DFT-PBEsol predicts that LaP [P63/mmc] has a stiffness matrix element C33 of 156.6 GPa, a stiffness matrix element C44 of 35.67 GPa, an isotropic Poisson ratio (VRH) of 0.282, an isotropic aggregate VP of 4.840 km/s, a transverse acoustic velocity vT in polycrystalline form of 2.665 km/s and a Debye temperature from elastic wave velocities of 293.1 K.
DFT-PBEsol gives WMoSi [R3m] a density of states N(E) averaged over approximately EF ± 0.2 eV of 1.046 states/eV per atom, an average Fermi velocity of 3.852 10⁵ m/s, a polarization-averaged intraband plasma energy of 5.861 eV, a free-carrier plasma energy in the ab plane of 5.932 eV, a Drude plasma energy ħω_p along the c axis of 5.714 eV and a direction-averaged ρλ of 6.399 10⁻¹⁶ Ω m².
GLLB-SC gives alpha-BeSO4 ((001) in-plane biaxial strain of -1.2%) a theoretical bandgap of 11.3 eV.
PBEsol+D3(BJ) gives Ag3OI [Pm-3m] a density of states N(E) averaged over approximately EF ± 0.2 eV of 0.260 states/eV per atom.
When ZnTe (F-43m) is measured, the volume is 28.22 Å³/atom (diffraction). DFT (LDA) gives ZnTe [F-43m] a V/N of 27 Å3/atom.
DFT-PBEsol predicts that ordered Ta0.4Nb0.6 [R-3m] (lattice parameters set to Ta2Mo3 values) has an average nearest-neighbor distance of 2.730 Å and an avg. NN distance at the Nb site (8 neighbors) of 2.748 Å.
HSE06@PBE gives InBPSb [R3m] (-1.5% biaxial strain in the (0001) plane) a theoretical direct band gap of 1.522 eV.
In the lab, ReO3 (Pm-3m) at ambient pressure shows a bulk modulus of 211 GPa (from measured elastic constants). DFT-PBEsol gives cubic ReO3 [Pm-3m] (pressurized to 15 GPa) a bulk modulus K of 326 GPa.
DFT-PBEsol gives Ag2In [R-3m] a ρ0λ along c of 9.992 10⁻¹⁶ Ω m².
DFT-PBEsol gives Ba2ZnTeO6 [Fm-3m] (remark: without LO-TO splitting) a highest Γ-point phonon frequency of 686 cm-1.
In experiments on Os (P63/mmc), the volume is 13.98 Å³/atom (diffraction). r2SCAN+rVV10 predicts that hexagonal close-packed Os has a V/N of 14 Å3/atom.
DFT (LDA) predicts that Ru4Al3Si [Im-3m] has a density of states N(E) averaged over approximately EF ± 0.4 eV of 0.565 states/eV per atom, a VRH shear modulus G of 128.0 GPa, an aggregate Young's modulus Y (VRH) of 327.9 GPa, a maximum phonon frequency at Γ (simulation cell) of 383.7 cm-1, an excess enthalpy over a mechanical mixture of Pm-3m RuAl and Pm-3m RuSi of -40.72 meV/atom and an isotropic Poisson ratio (VRH) of 0.281.
DFT-PBEsol gives Rb2HgO2 [I4/mmm] (lattice parameters set to Cs2HgO2 values) an average nearest-neighbor distance of 2.316 Å and an avg. NN distance at the Rb site (5 neighbors) of 3.066 Å.
As measured, unstrained BP (F-43m) has a Debye temperature of 985 K. DFT-PBEsol predicts that zinc blende BP [F-43m] (+2% [111] uniaxial strain) has an isotropic aggregate VP of 11.21 km/s, a transverse acoustic velocity vT in polycrystalline form of 7.345 km/s and a Debye temperature from elastic wave velocities of 1054 K.
DFT-PBEsol gives antifluorite Rb2Se [Fm-3m] (-1.2% biaxial strain in the (001) plane) an isotropic aggregate VP of 2.780 km/s, a transverse acoustic velocity vT in polycrystalline form of 1.451 km/s and a Debye temperature from elastic wave velocities of 139.9 K.
DFT-r2SCAN gives VWSi [F-43m] a V/N of 17 Å3/atom.